Compound & Space group & System & Functional & Remark & Result & lab value \\
\hline
VCo3AsO8 & No. 12 & - & r2SCAN & - & magnetic moment 0.00 μB/atom & - \\
AlBAsSb & No. 160 & - & PBE & - & hole mass (harmonic mean over directions) 0.201 m_e; shear modulus (Hill average) 52.99 GPa; Young's modulus (Hill average) 129.2 GPa; elastic constant C11 153.8 GPa; elastic constant C12 36.97 GPa & - \\
GeSiS2Se2 & No. 5 & - & mBJ & doubtful & hole mass (harmonic mean over directions) 0.835 m_e & - \\
diamond cubic Si & No. 227 & - & PBE & without LO-TO splitting & highest zone-center phonon 503 cm-1 & highest zone-centre phonon = 521 cm⁻¹ (at room temperature, by Raman spectroscopy) \\
Zn3SSe2 & No. 156 & +0.5% axial strain in the [1-100] direction & LDA & - & volume 20.8 Å³/atom & - \\
Ti2CaSrO6 & No. 225 & - & r2SCAN & doubtful: it includes the strain energy of another functional's geometry & formation energy -3.44 eV/atom & - \\
ordered Si0.5Sn0.5 & No. 51 & +0.75% equibiaxial strain in (001) & PBE & doubtful & density of states within about 0.2 eV of the Fermi level 0.062 states/eV per atom & - \\
SnPdAg2 & No. 156 & - & PET-OMat-S (machine-learned potential) & - & shear modulus (Hill average) 15.08 GPa; Young's modulus (Hill average) 42.48 GPa; elastic constant C11 84.05 GPa; elastic constant C12 64.71 GPa; elastic constant C13 72.55 GPa; elastic constant C33 128.7 GPa & - \\
CrScB4 & No. 47 & - & PBE & - & volume 8.7 Å³/atom & - \\
FeAs4 & No. 15 & +1.5% equibiaxial strain in (100) & SevenNet-l3i5 (machine-learned potential) & - & volume 18.9 Å³/atom & - \\
AlInNSb & Pmm2 & - & MACE-MPA-0 (machine-learned potential) & doubtful: it relaxed to a cell whose proportions differ from the given one's by over 8% & lowest optical phonon at the zone centre (negative if imaginary) 75.94 cm⁻¹ & - \\
SnZnO2 & No. 99 & - & r²SCAN+D3(BJ) & doubtful: it includes the strain energy of another functional's geometry & formation energy -1.24 eV/atom & - \\
ordered In0.25Ga0.75N & No. 156 & - & SevenNet-l3i5 (machine-learned potential) & - & formation energy -0.31 eV/atom & - \\
AlGa5N6 & No. 156 & -1.5% equibiaxial strain in (0001) & PBEsol & - & strain normal to the (0001) plane 0.748 % & - \\
Co & No. 225 & - & PBEsol & - & transverse speed of sound in a polycrystal 3.557 km/s; elastic Debye temperature 540.7 K & Debye temperature = 410 K (cubic); Co (P63/mmc): transverse speed of sound = 3000 m/s \\
2H-GaAgO2 & No. 194 & (0001) plane strained biaxially by -3.6%, remaining dimensions unchanged & PET-MAD-S 1.6+D3(BJ) (machine-learned potential) & - & energy relative to the unstrained cell 36.72 meV/atom; mean in-plane stress, positive in tension -15.12 GPa & - \\
Bi2O3 & No. 164 & pressure: 3 GPa & PBE+D3(BJ) & - & volume 15.0 Å³/atom & Bi2O3 (P-421c) at ambient pressure: volume = 16.91 Å³/atom (diffraction) \\
beta-Si3N4 & - & +0.75% equibiaxial strain in (0001) & HSE06@PBE & - & computed band gap 5.93 eV & unstrained Si3N4 (γ, spinel, Fd-3m): band gap = 5.05 eV (direct) \\
MoNbS2Se2 & No. 156 & - & rev-vdW-DF2 & - & computed band gap 0.00 eV & - \\
Al3As2Sb & I-4m2 & +1% biaxial strain in the (001) plane & PBE & without LO-TO splitting & highest zone-center phonon 352 cm-1 & - \\
NbVO4 & I41md & on the lattice of TiVO4 & PBEsol & - & magnetic moment 0.33 μB/atom & - \\
Ti2SrBaO6 & No. 8 & +3% equibiaxial strain in (001) & PBEsol & - & longest distance from O to its first shell of neighbours 2.213 Å; strain normal to the (001) plane -2.211 % & - \\
BaSb2 & P6/mmm & - & r2SCAN & - & density 5.753 g/cm³; mean distance to the nearest neighbour 3.261 Å; lattice constant a 5.170 Å; lattice constant c 4.748 Å; mean distance from the Sb site to its 3 nearest neighbours 2.985 Å & - \\
Ta3HfO8 & No. 12 & - & PBEsol & - & volume 11.7 Å³/atom & - \\